Simulation summary

## CuAl3Si2O9 in Cm
r²SCAN+U+rVV10 results
cell volume per atom: 11 Å^3/atom

## tetragonal MnAuCd in I4mm
r²SCAN results
cell volume per atom: 18 Å^3/atom

## orthorhombic Ti₂Nb₂W₂HgBi in Cmcm
r²SCAN results
cell volume per atom: 19 Å^3/atom

## trigonal Ti₂Cd₂B₃ in P3̄m1
r²SCAN+rVV10 results
cell volume per atom: 12 Å^3/atom

## monoclinic NaSr₃AlAs₂Se₂ in P2/m
r²SCAN+rVV10 results
cell volume per atom: 27 Å^3/atom

## orthorhombic MnTh₂N₃ in Immm
r²SCAN results
cell volume per atom: 14 Å^3/atom

## monoclinic Zr₃N₄ in C2/m
r²SCAN results
cell volume per atom: 14 Å^3/atom
experiment: Zr3N4 (I-43d): volume = 10.94 Å³/atom (diffraction)

## tetragonal NaTa₁₂Nb₄W₅Te₂ in P4/mmm
r²SCAN results
cell volume per atom: 18 Å^3/atom

## CaY3ZnInSe8 in Pmn21
r²SCAN+rVV10 results
cell volume per atom: 28 Å^3/atom

## triclinic Cu₁₅B₁₆Se₃₁(OH) in P1
r²SCANh results
cell volume per atom: 17 Å^3/atom

## cubic Ni₁₆Si₃₁B in I4̄3m
r²SCAN results
cell volume per atom: 13 Å^3/atom

## trigonal Ga₂Al₂Si₁₁C₁₁O₆ in P3m1
r²SCAN+rVV10 results
cell volume per atom: 10 Å^3/atom

## hexagonal HfTiTaC₂N in P6₃mc
r²SCAN results
cell volume per atom: 11 Å^3/atom

## cubic spinel AgIn₅S₈ in F4̄3m
r²SCAN results
cell volume per atom: 23 Å^3/atom

## MnH4P2O6 in C2/c
r²SCAN+U+rVV10 results
cell volume per atom: 10 Å^3/atom

## hexagonal ordered Rb₀.₅Na₀.₅ScO₂ in P6₃/mmc
HSE06 results
cell volume per atom: 13 Å^3/atom

## rhombohedral Th₂CAs in R3̄m
r²SCAN+rVV10 results
cell volume per atom: 23 Å^3/atom

## cubic PtZnSn in F4̄3m
r²SCAN results
cell volume per atom: 20 Å^3/atom

## trigonal Ni₆Ag₃Cd₂In₁₃ in P3m1
r²SCAN results
cell volume per atom: 20 Å^3/atom

## tetragonal HfZr₂Ge in P4₂/n
PBEsol results
cell volume per atom: 20 Å^3/atom

## tetragonal SiS₂
r²SCAN+rVV10 results
cell volume per atom: 22 Å^3/atom
experiment: volume = 21.34 Å³/atom (diffraction)

## MgMo2Si2 in P4/mbm
r²SCAN results
cell volume per atom: 14 Å^3/atom

## pseudobrookite-type MgTi₂O₅
r²SCANh results
cell volume per atom: 11 Å^3/atom
experiment: volume = 11.37 Å³/atom (diffraction)

## MnP-type PdSn
r²SCAN results
cell volume per atom: 19 Å^3/atom
experiment: volume = 18.74 Å³/atom (diffraction)

## rhombohedral Ga₂ZrSe₄ in R3m
HSE06 results
cell volume per atom: 26 Å^3/atom

## GeSi8C9 in P3m1
HSE06+D3 results
cell volume per atom: 10 Å^3/atom

## YAg2Ga in Pmma
r²SCAN results
cell volume per atom: 21 Å^3/atom

## orthorhombic CsNb₂O₄ in Pmmn
r²SCAN results
cell volume per atom: 16 Å^3/atom

## rhombohedral LaCu₃S₃ in R3̄c
HSE06+D3 results
cell volume per atom: 17 Å^3/atom

## monoclinic Hg₂Ga₂S₅ in C2
r²SCAN results
cell volume per atom: 24 Å^3/atom

## tetragonal TiNbReHg in P4/nmm
r²SCAN results
cell volume per atom: 18 Å^3/atom

## hexagonal GdY₂In₃O₉ in P6₃cm
r²SCAN results
cell volume per atom: 14 Å^3/atom